Compound & Space group & Theory & Volume [Å³/atom] & lab value \\
\hline
Fe₃Al₂Si₄ & Cmcm, no. 63 & RPBE & 13 & volume 12.81 Å³/atom (293 K, diffraction) \\
cyanospinel K₂Hg(CN)₄ & - & rev-vdW-DF2 & 24 & volume 23.61 Å³/atom (diffraction) \\
NdB₄ & P4/mbm, no. 127 & HSE06+D3 & 10 & volume 10.56 Å³/atom (diffraction) \\
KSi₂P₃ & C2/c, no. 15 & revPBE & 24 & volume 22.44 Å³/atom (296 K, diffraction) \\